Simulation summary

formula	space group	case	functional	remark	result	experiment
BaGeO₉Si₃	P6̄c2	-	DFT (r2SCAN)	-	shear modulus 70 GPa; Young's modulus 180 GPa	-
Ba6CaNi2W3O18	P-3m1	-	DFT (r2SCAN)	-	bulk modulus 117 GPa	-
silver nickel oxide	C2/m	-	DFT (r2SCAN)	the magnetic order is undecided	largest atomic moment 0.89 μB; magnetisation 0.09 T; size of the spin polarisation at Fermi level 65 %; lead of parallel spins over the best other order -6 meV per magnetic atom	AgNiO2 (2H delafossite, charge-ordered tripled cell, P6322): ordered moment = 1.552 μB (for Ni, 4 K, neutron powder diffraction)
PtIn	Pm-3m	-	DFT (r2SCAN)	-	shear modulus 20 GPa; Young's modulus 57 GPa	-
τ-MnAl	P4/mmm	(101) surface, slab: large	RPBE	-	adsorption energy of H by RPBE -0.50 eV; adsorption energy of N by RPBE -0.48 eV; adsorption energy of H less that of N by RPBE -0.02 eV	-
AlCo₂Nb₂Sb	P4̄m2	-	TASK	-	calculated excess of the least direct gap over the band gap in TASK 0.00 eV	-
Mg2GaB	P-3m1	(0001) surface	DFT (r2SCAN)	-	work function 3.98 eV	-
Bi₂Gd₁₆O₂₇	C2/m	-	DFT (r2SCAN)	-	bulk modulus 132 GPa	-